{"formula": "orthorhombic WMo", "sg": "Cmmm", "case": "biaxial ε∥ = -1%, (100) plane", "xc": "MACE-MPA-0 (machine-learned potential)", "volume [Å³/atom]": 16}
{"formula": "trigonal AuCu5Sn6", "sg": "P-3m1", "case": "uniaxial strain ∥ [0001]: +0.75%", "xc": "AM05", "volume [Å³/atom]": 19}
{"formula": "monoclinic Sr2ZrRuO6", "sg": "C2/m", "xc": "DFT-PBEsol", "volume [Å³/atom]": 13}
{"formula": "WMoGe2Si2", "sg": "P4mm", "xc": "DFT-PBE", "volume [Å³/atom]": 15}
{"formula": "rhombohedral Au3Zn2", "sg": "R-3m", "xc": "PET-MAD-S 1.6 (machine-learned potential)", "volume [Å³/atom]": 16}
{"formula": "orthorhombic Na3HfF8", "sg": "Cmcm", "xc": "PET-OMAD-S (machine-learned potential)", "volume [Å³/atom]": 16}
{"formula": "trigonal Zn3SeTe2", "sg": "P-3m1", "xc": "DFT-PBE", "volume [Å³/atom]": 23}
{"formula": "monoclinic RuNi3GeSi3", "sg": "Pm", "xc": "MACE-MPA-0 (machine-learned potential)", "volume [Å³/atom]": 13}
{"formula": "tetragonal HfNbO4", "sg": "I41/amd", "case": "biaxial ε∥ = +0.75%, (100) plane", "xc": "PET-OMAD-S (machine-learned potential)", "volume [Å³/atom]": 10}
{"formula": "In2SeS", "sg": "P-6m2", "xc": "PET-OMat-S+D3(BJ) (machine-learned potential)", "volume [Å³/atom]": 28}
{"formula": "orthorhombic Cd4STe2Se", "sg": "Pmm2", "xc": "PBE+D3", "volume [Å³/atom]": 31}
{"formula": "MgSnO2", "sg": "Imma", "xc": "MACE-MPA-0+D3(BJ) (machine-learned potential)", "volume [Å³/atom]": 16}
{"formula": "Nb5MoC3N3", "sg": "P3m1", "case": "-1.5% biaxial strain in the (0001) plane", "xc": "DFT-PBE", "volume [Å³/atom]": 11}
{"formula": "Mg3ZnO4", "sg": "R3m", "case": "+1% biaxial strain in the (0001) plane", "xc": "rigid-ion Morse (force field)", "volume [Å³/atom]": 10}
{"formula": "tetragonal BaCu2As2", "sg": "I4/mmm", "xc": "DFT-r2SCAN", "volume [Å³/atom]": 21}
{"formula": "orthorhombic LiLaPbP2", "sg": "Pmmm", "case": "biaxial ε∥ = -2.25%, (001) plane", "xc": "PET-OMat-S (machine-learned potential)", "volume [Å³/atom]": 22}
{"formula": "Nb2TiMoS8", "sg": "Cm", "xc": "MACE-MPA-0 (machine-learned potential)", "volume [Å³/atom]": 22}
{"formula": "monoclinic NiPt", "sg": "P2", "case": "uniaxial strain ∥ [001]: +0.8%", "xc": "MEAM (force field)", "volume [Å³/atom]": 13}
{"formula": "rhombohedral LaBiIn2O6", "sg": "R32", "xc": "DFT-PBEsol", "volume [Å³/atom]": 14}
{"formula": "SnGe3", "sg": "P-3m1", "case": "+0.8% biaxial strain in the (0001) plane", "xc": "PET-OMat-S (machine-learned potential)", "volume [Å³/atom]": 27}
{"formula": "Ge2Sb2S5", "sg": "P-3m1", "xc": "DFT (LDA)", "volume [Å³/atom]": 21}
{"formula": "tetragonal NiCu2Zn", "sg": "P4/mmm", "case": "uniaxial strain ∥ [001]: +1.5%", "expt.": "unstrained NiCu2Zn (P4/mmm): volume 12.01 Å³/atom (diffraction)", "xc": "DFT-PBE", "volume [Å³/atom]": 12}
{"formula": "wurtzite BN", "case": "at 8 GPa", "expt.": "BN (F-43m) at ambient pressure: volume 5.91 Å³/atom (diffraction)", "xc": "GFN1-xTB (tight binding)", "volume [Å³/atom]": 6}
{"formula": "monoclinic Ga8P3As2Sb3", "sg": "Pm", "xc": "SevenNet-0 (machine-learned potential)", "volume [Å³/atom]": 24}
{"formula": "orthorhombic B3N2As", "sg": "Imm2", "xc": "DFT-r2SCAN", "volume [Å³/atom]": 8}
{"formula": "chalcopyrite CuGaTe2", "case": "uniaxial strain ∥ [001]: -1.5%", "xc": "DFT-PBE", "volume [Å³/atom]": 28}
{"formula": "cubic SrTiO3", "sg": "Pm-3m", "case": "at 20 GPa", "expt.": "SrTiO3 (Pm-3m) at ambient pressure: volume 11.91 Å³/atom (diffraction)", "xc": "DFT (LDA)", "volume [Å³/atom]": 11}
{"formula": "rhombohedral Bi2Te2Se", "sg": "R3m", "case": "uniaxial strain ∥ [1-100]: +0.8%", "xc": "PET-OMat-S+D3(BJ) (machine-learned potential)", "volume [Å³/atom]": 32}
{"formula": "hexagonal CdPbPF", "sg": "P-6m2", "xc": "PET-MAD-S 1.6 (machine-learned potential)", "volume [Å³/atom]": 28}
{"formula": "monoclinic Al2SiO5", "sg": "C2/c", "expt.": "Al2SiO5 (P-1): volume 9.13 Å³/atom (diffraction)", "xc": "SevenNet-l3i5 (machine-learned potential)", "volume [Å³/atom]": 9}
{"formula": "cubic K2SnBr6", "sg": "Fm-3m", "xc": "SevenNet-0 (machine-learned potential)", "volume [Å³/atom]": 35}
{"formula": "orthorhombic In4P3As", "sg": "Amm2", "case": "uniaxial strain ∥ [001]: -2%", "xc": "GFN1-xTB (tight binding)", "volume [Å³/atom]": 27}